Calculated properties

## MnFe3Pt2Pd2 in No. 47, +2.4% axial strain along [100] at fixed cross-section
DFT-PBEsol results
near-Fermi-level density of states (DOS, window half-width ≈ 0.2 eV): 1.127 states/eV per atom
spin polarization around the Fermi energy: -47.09 %
maximum spin magnetic moment on a single atom: 3.268 μ_B

## TiPd5 in No. 216, keeping the ZrPd5 lattice
rSCAN results
near-Fermi-level density of states (DOS, window half-width ≈ 0.2 eV): 0.776 states/eV per atom

## TaSn2Te6 in No. 164
PBE+D3(BJ) results
near-Fermi-level density of states (DOS, window half-width ≈ 0.2 eV): 0.645 states/eV per atom

## Li2AgCd in No. 216
rev-vdW-DF2 results
near-Fermi-level density of states (DOS, window half-width ≈ 0.2 eV): 0.375 states/eV per atom
average band velocity magnitude at EF: 9.095 10⁵ m/s

## Pt3TeSe5 in No. 156, (0001)-plane biaxial strain: +2.4%
r²SCAN+D3(BJ) results
remark: doubtful
near-Fermi-level density of states (DOS, window half-width ≈ 0.2 eV): 0.324 states/eV per atom

## ordered W0.5Mo0.5N in No. 25
DFT (LDA) results
near-Fermi-level density of states (DOS, window half-width ≈ 0.2 eV): 0.499 states/eV per atom
average band velocity magnitude at EF: 5.736 10⁵ m/s
Voigt–Reuss–Hill shear modulus: 179.8 GPa
modulus of elasticity (Hill average): 470.5 GPa
VRH Poisson's ratio: 0.308
polycrystalline longitudinal sound velocity: 7.065 km/s

## L10 NiFe in P4/mmm
DFT (LDA) results
near-Fermi-level density of states (DOS, window half-width ≈ 0.2 eV): 0.683 states/eV per atom
average band velocity magnitude at EF: 4.267 10⁵ m/s
spin polarization around the Fermi energy: -22.40 %
maximum spin magnetic moment on a single atom: 2.442 μ_B
Voigt–Reuss–Hill shear modulus: 117.6 GPa
modulus of elasticity (Hill average): 304.3 GPa
measured: Fe0.5Ni0.5 (alloy, Fm-3m): ordered moment = 2.54 μB (single crystal, for Fe, 300 K, disordered, neutron scattering)

## MoAg in No. 65, (100)-plane biaxial strain: -1%
DFT-PBEsol results
near-Fermi-level density of states (DOS, window half-width ≈ 0.2 eV): 0.720 states/eV per atom
average band velocity magnitude at EF: 5.469 10⁵ m/s

## In2STe2, isolated sheet
DFT-PBE results
near-Fermi-level density of states (DOS, window half-width ≈ 0.2 eV): 0.293 states/eV per atom

## TiSi2TaC4 in No. 156, (11-20)-plane biaxial strain: -0.8%
DFT-PBE results
near-Fermi-level density of states (DOS, window half-width ≈ 0.2 eV): 0.276 states/eV per atom
energy relative to the unstrained structure: 2.061 meV/atom
average in-plane stress (tensile positive): -3.159 GPa

## SbSe3 in No. 123, +1.8% shear deformation between [001] and [100]
DFT-PBE results
near-Fermi-level density of states (DOS, window half-width ≈ 0.2 eV): 0.561 states/eV per atom

## TaNb2C3 in No. 71
PW91 results
near-Fermi-level density of states (DOS, window half-width ≈ 0.2 eV): 0.339 states/eV per atom

## Pb2ZrNbO6 in No. 107
DFT-PBE results
near-Fermi-level density of states (DOS, window half-width ≈ 0.2 eV): 0.375 states/eV per atom

## Pt2InAs in No. 31
TPSS results
near-Fermi-level density of states (DOS, window half-width ≈ 0.2 eV): 0.284 states/eV per atom

## SiGe in P63/mmc
r²SCAN+SOC results
near-Fermi-level density of states (DOS, window half-width ≈ 0.2 eV): 0.335 states/eV per atom

## Lu2TiAlO6 in Fm-3m
DFT-PBEsol results
remark: doubtful
near-Fermi-level density of states (DOS, window half-width ≈ 0.2 eV): 0.406 states/eV per atom

## SrAl2Si2 in P-3m1
DFT-PBEsol results
near-Fermi-level density of states (DOS, window half-width ≈ 0.2 eV): 0.149 states/eV per atom
ab-plane unscreened plasma frequency: 2.291 eV
mean ρ0 × λ over crystal directions: 60.61 10⁻¹⁶ Ω m²
ρλ figure of merit for basal-plane transport: 49.59 10⁻¹⁶ Ω m²

## Pt3Ni3GeSi2 in No. 119, (001) biaxial strain, ε∥ = +1.5%, ε⊥ = 0
DFT-PBE results
near-Fermi-level density of states (DOS, window half-width ≈ 0.2 eV): 0.349 states/eV per atom
energy relative to the unstrained structure: 7.987 meV/atom
average in-plane stress (tensile positive): 5.467 GPa

## hcp nickel, (11-20)-plane biaxial strain: -1.6%
DFT-PBE results
near-Fermi-level density of states (DOS, window half-width ≈ 0.2 eV): 1.946 states/eV per atom
average band velocity magnitude at EF: 2.157 10⁵ m/s
spin polarization around the Fermi energy: -83.01 %
maximum spin magnetic moment on a single atom: 0.680 μ_B
measured: unstrained Ni (Fm-3m): ordered moment = 0.6 μB (for Ni, reduced to saturation at 0 K)

## La2PtAuAl6 in No. 8, at a pressure of 2 GPa
DFT-PBEsol results
remark: doubtful
near-Fermi-level density of states (DOS, window half-width ≈ 0.2 eV): 0.365 states/eV per atom

## Pd2GeBi in No. 8, uniaxial [100] strain of -1%
PW91 results
near-Fermi-level density of states (DOS, window half-width ≈ 0.2 eV): 0.353 states/eV per atom

## Cu2NF in No. 115, at a pressure of 10 GPa
DFT-PBEsol results
near-Fermi-level density of states (DOS, window half-width ≈ 0.2 eV): 0.300 states/eV per atom
average band velocity magnitude at EF: 3.677 10⁵ m/s

## ZrNb2MoN4 in No. 8, (100)-plane biaxial strain: +2%
LAK results
near-Fermi-level density of states (DOS, window half-width ≈ 0.2 eV): 0.221 states/eV per atom

## InScO3 in No. 160
DFT-PBE results
remark: doubtful
near-Fermi-level density of states (DOS, window half-width ≈ 0.2 eV): 0.073 states/eV per atom